First-principles data

Compound	Symmetry	System	expt.	Theory	Remark	Result
AgScZn2	No. 225	-	-	rSCAN	-	DOS within ~0.2 eV of E_F 0.358 states/eV per atom; mean Fermi velocity ⟨v_F⟩ 6.198 10⁵ m/s
CoGaSr	No. 129	-	-	r²SCAN	-	cell volume per atom 23.2 Å3/atom
CdCu2GeTe4	No. 121	uniaxially strained by -1.6% along [001]	-	PET-OMat-S+D3(BJ) (machine-learned potential)	-	lowest zone-center optical phonon frequency (negative if imaginary) 30.10 cm⁻¹
MgO	F-43m	-	MgO (Fm-3m): volume = 9.35 Å³/atom (300 K, diffraction)	BLYP	-	cell volume per atom 12.4 Å3/atom
AlW	No. 227	-	-	PET-OMAD-S (machine-learned potential)	-	Voigt–Reuss–Hill shear modulus 45.11 GPa; modulus of elasticity (Hill average) 125.8 GPa; elastic stiffness c11 206.9 GPa; elastic stiffness c12 195.9 GPa; elastic stiffness c44 125.1 GPa; Hill-averaged Poisson ratio 0.395
TiIrRhPt	Pmmm	-	-	HSE	-	DOS within ~0.4 eV of E_F 0.334 states/eV per atom; highest Gamma-point phonon wavenumber of the calculated cell 260.3 cm⁻¹; E_mix (ref. TiIrPt2 and TiIrRh2, both P4/mmm) -54.76 meV atom⁻¹
hexagonal perovskite barium nickelate	-	uniaxially strained by -1% along [0001]	-	r²SCAN	-	E_strain 1.109 meV atom⁻¹; longitudinal stress in uniaxial tension (+) or compression (−) -2.702 GPa
TiPdRhGa	I-4m2	-	-	GGA-PBEsol	-	heat of formation -0.80 eV per atom
ordered MgS0.5Se0.5	No. 156	-	-	GGA-PBEsol	-	lowest zone-center optical phonon frequency (negative if imaginary) 69.08 cm⁻¹; lattice thermal conductivity (κ_xx + κ_yy + κ_zz)/3 at 300 K 14.05 W m-1 K-1; phonon thermal conductivity κ_ph in the plane normal to c at 300 K 15.36 W m-1 K-1; c-axis phonon thermal conductivity κ_ph at T = 300 K 11.42 W m-1 K-1; directionally averaged lattice thermal conductivity at 300 K without isotope scattering 14.83 W m-1 K-1
ordered NbSi0.75Ge0.25Se	No. 121	-	-	optB88-vdW	-	cell volume per atom 19.3 Å3/atom
LiSr2CuO4	P4/mmm	on the lattice of LiSr2AgO4	-	r2SCAN+D4	-	calculated bandgap energy 0.55 eV
CsNa4Cl5	Immm	-	-	HSE	-	calculated bandgap energy 5.91 eV
ordered In0.375Ga0.625As	No. 160	using the In3Ga5P8 cell parameters	-	HSE	-	calculated direct band gap 1.216 eV
BeLiAgGeS4	I-4	-	-	CAM-B3LYP+SOC	-	bulk modulus B_0 61 GPa
BaBi2O2SrTe3	No. 8	-	-	HSE12s	doubtful	reciprocal of the direction-averaged inverse hole effective mass 0.274 m₀
Al2NiRh	No. 51	-	-	SevenNet-l3i5 (machine-learned potential)	without LO-TO splitting	highest phonon wavenumber at q = 0 (without LO–TO splitting) 358 cm⁻¹
ordered Hf0.2Zr0.8Se2	No. 164	-	-	r2SCAN+rVV10	-	calculated direct band gap 1.328 eV
Al2NP	No. 115	-	-	HSE	-	bulk modulus B_0 134 GPa
AuFe4Zr	No. 216	-	-	r2SCAN+rVV10	-	magnetic moment per atom 1.54 μB per atom
AlPdSb	No. 216	-	-	LDA	-	DOS within ~0.2 eV of E_F 0.273 states/eV per atom; mean Fermi velocity ⟨v_F⟩ 8.353 10⁵ m/s
Al2InP2Sb	No. 44	using the InAl2P2As cell parameters	-	HSE	-	calculated direct band gap 0.690 eV
GeNbSi3Ti	No. 5	-	-	PET-OMat-S (machine-learned potential)	-	heat of formation -0.49 eV per atom
AlTi3Zn2	No. 10	-	-	r²SCAN	-	cell volume per atom 15.5 Å3/atom
A15 AlMo3	-	-	-	HSE	-	cell volume per atom 14.9 Å3/atom